Computed values

When a Ti-on-Nb substitution (Ti_Nb) (site 1 of 2) in C3Nb2Ta3V [P3m1] (substitution level 1/8) is calculated with DFT (PBE) (remark: doubtful: it includes the strain energy of another functional's geometry), the substitution energy E_sub is -0.26 eV.
When a neutral vacancy on the As sublattice (V_As) in As2In3P [I-4m2] (biaxially strained by -1.5% in the (001) plane, cell of 30 atoms) is calculated with DFT (PBEsol), the mean outward relaxation of the nearest neighbours around the defect is -0.388 Å and the maximum displacement of a host atom from its unrelaxed position is 0.476 Å.
We ran PBE+D3(BJ) on a sheet of MoAsI [R3m] (2 layers) and found that its cleavage energy is 1.17 J/m^2.
When Te substituting for S (site 2 of 5) in MgCd2Zn2S5 [R3m] (1 in 20) is calculated with r2SCAN meta-GGA, the substitution energy E_sub is 1.73 eV.
We ran DFT-LDA on a 2D slab of vanadium disulfide (VS2) [P-3m1] (layer count 1) and found that its cleavage energy is 0.34 J/m^2.
When a neutral vacancy on the O sublattice (V_O) (next to 3 Hf) in Hf2O8SnZr [Pmmm] (pure-element reservoirs, 24-atom supercell) is calculated with r2SCAN+rVV10 (remark: doubtful: it includes the strain energy of another functional's geometry), the defect formation enthalpy ΔHf is 7.65 eV.
When the (11-20) surface of delta-WN [P-6m2] (7.1 Å film) is calculated with DFT (PBEsol), the density of states N(E) averaged over approximately EF ± 0.2 eV is 0.604 states/eV per atom.
We ran DFT (PBE) on the (0 1 0) facet of Be3O4Zn [Amm2] (10.2 Å thin film) and found that its γ_surf is 3.24 J/m^2.
When the (0 1 0) facet of CKO2 [Pbam] (11.1 Å thin film) is calculated with DFT (PBEsol) (remark: doubtful: it includes the strain energy of another functional's geometry), the γ_surf is 1.49 J/m^2.
When a B-on-C substitution (B_C) (site 5 of 5) in C5GeSn6 [P3m1] (substitution level 1/15) is calculated with PET-MAD-S 1.6 (machine-learned potential) (remark: doubtful: it includes the strain energy of another functional's geometry), the substitution energy E_sub is -0.02 eV.
We ran DFT (PBEsol) on the (0001) facet of Fe3Mo [P63/mmc] (4.0 Å thin film) and found that its net magnetic moment μ is 0.19 μB/atom.
When TiW12Zr [Cmmm] is calculated with DFT (PBEsol), the volume is 16.0 A^3/atom.
When the (11-20) facet of chromium gallium carbide MAX phase [P63/mmc] (4.3 Å thin film) is calculated with DFT (PBEsol) (remark: doubtful), the electron work function is 4.30 eV.
When Co2Fe3Ni [Cmmm] is calculated with RPBE, the net magnetic moment μ is 2.10 μB/atom.
When the (0 1 0) facet of Cu2InO4Sc [C2/m] (4.9 Å thin film) is calculated with PBEsol+U, the CBM depth below vacuum is 3.64 eV.
We ran DFT (PBE) on B4N3P [Pm-3m] and found that its mass per unit volume is 3.450 g/cm³, its mean distance to the closest neighbouring atom is 1.912 Å, its unit-cell parameter a is 3.825 Å, its mean nearest-neighbour (NN) distance of phosphorus for a coordination number of 6 is 1.912 Å and its mean nearest-neighbour (NN) distance of nitrogen for a coordination number of 6 is 1.912 Å.
We ran DFT-LDA on orthorhombic copper germanium selenide [Imm2] and found that its density of states N(E) averaged over approximately EF ± 0.2 eV is 0.175 states/eV per atom.
When the (111) surface of Nb [Im-3m] (5.6 Å film) is calculated with rev-vdW-DF2, the electron work function is 3.83 eV. When it is measured, the work function is 4.36 eV (bcc, single crystal, (111) face).
We ran PBE+D3(BJ) on a P-on-S substitution (P_S) (site 3 of 4) in NbS8Ta3 [C2/m] (with 12.5% phosphorus) and found that its unit-cell parameter a is 23.77 Å, its b-axis lattice constant is 3.332 Å, its cell parameter along the c axis is 5.784 Å, its mean distance between the dopant and its 3 nearest neighbours is 2.473 Å and its volumetric strain based on volume per atom is -0.146 %.
We ran r2SCAN meta-GGA on an Ag-on-Cd substitution (Ag_Cd) (site 2 of 3) in BaCd11 [I41/amd] (substitution level 1/22) (remark: doubtful: the average over energy may be far from the value at the Fermi level itself, and can even change the other way) and found that its density of states N(E) averaged over approximately EF ± 0.4 eV is 0.242 states/eV per atom.
We ran r2SCAN meta-GGA on Cd5S3Se2 [Cm] and found that its E_f is -0.80 eV atom⁻¹.
We ran AM05 on alpha-MoSi2 [I4/mmm] (remark: doubtful: it includes the strain energy of another functional's geometry) and found that its E_f is -0.65 eV atom⁻¹. When it is measured, the formation enthalpy is -131 kJ/mol, or -0.454 eV/atom (298 K, thermochemical tables).
When the (0 1 0) facet of PdSi2Ti [P21/m] (7.1 Å thin film) is calculated with DFT-LDA, the electron work function is 4.59 eV.
When a neutral vacancy on the Te sublattice (V_Te) in KLaTe2 [R-3m] (28 atoms per supercell) is calculated with DFT (PBE) (remark: doubtful: the moment doesn't fit the electron count, so bands are partly filled on this k-mesh), the calculated widest gap in the density of states around EF is 1.383 eV and the calculated gap between the highest occupied and lowest unoccupied levels is 0.000 eV.